r2SCAN+U gives the bismuth copper oxide BiCu2O4 in I41/a a volume of 11.6 Å³ per atom. r2SCAN predicts that ArEr9Ni18Al27 in P6/mmm (no spin) has a volume of 15.4 Å³ per atom. r2SCAN predicts that the tungsten ruthenium boride W3Ru5B2 in P4/mbm has a volume of 12.8 Å³ per atom. r2SCANh predicts that Ba12Sr4PtTi15O48 in Cm has a volume of 12.6 Å³ per atom. r2SCAN+rVV10 predicts that the cesium bismuth bromide CsBi2Br7 in P-1 has a volume of 35.8 Å³ per atom. r2SCANh gives fergusonite YNbO4 a volume of 12.2 Å³ per atom. When YNbO4 (C2/c) is measured, the volume is 12.36 Å³/atom (diffraction). r2SCAN+rVV10 predicts that the tin sulfide SnS3 in P21/m has a volume of 24.4 Å³ per atom. r2SCAN predicts that Tb6C3Se2 in C2/m has a volume of 21.6 Å³ per atom. r2SCAN+rVV10 gives KSn3Te4 in Cmmm a volume of 32.6 Å³ per atom. r2SCAN predicts that the iron cobalt germanide Fe6CoGe in R3m has a volume of 11.7 Å³ per atom. r2SCAN gives Zn3P2S8 in C2 a volume of 22.4 Å³ per atom. Experiment gives Zn3P2S8 (P-4n2) a volume of 21.31 Å³/atom (diffraction). r2SCAN gives intermetallic NbNi2Ir in Cmcm a volume of 13.1 Å³ per atom.